We ran r²SCAN on rock-salt ScN and found that its average volume per atom is 11.5 A^3/atom. As measured, ScN (Fm-3m) has a volume of 11.39 Å³/atom (diffraction). We ran GGA-PBE on CoCuSi4 in R-3m (+1.5% biaxial strain in the (0001) plane) and found that its average volume per atom is 14.2 A^3/atom. We ran revPBE on Bi1 Na2 Nb1 O6 in #148 and found that its average volume per atom is 13.4 A^3/atom. We ran DFT-LDA on Al1 O6 Sb2 Ti1 in #25 (remark: doubtful: it relaxed to a cell whose proportions differ from the given one's by over 8%) and found that its average volume per atom is 11.5 A^3/atom. We ran PBE+D3(BJ) on 3R-TaS2 in R3m and found that its average volume per atom is 18.7 A^3/atom. In experiments on TaS2 (Fmm2), the volume is 35.06 Å³/atom (diffraction). We ran PET-OMat-S (machine-learned potential) on FeIn2S4 in Fd-3m and found that its average volume per atom is 21.7 A^3/atom. When Ti3AlC in Pm-3m is calculated with GGA-PBE, the average volume per atom is 14.6 A^3/atom. When Co2 Ni1 Ru1 Si8 in #12 is calculated with GFN1-xTB (tight binding), the average volume per atom is 14.6 A^3/atom.